rhombohedral NiS by WC => calculated band gap 0.00 eV; vs measured: NiS (hexagonal NiAs-type, low-temperature phase, P63/mmc): band gap 0.15 eV (single crystal, optical reflectivity)
HfTiTa2Nb2C6 [P3m1], 1 + 1 superlattice by WC => calculated band gap 0.00 eV
MgSn₂Br₆ (magnesium tin bromide) [P3̄1m] by SCAN => calculated band gap 2.03 eV
GeO₄Sn [P4̄2₁m] by BLYP+D3(BJ) => calculated band gap 0.82 eV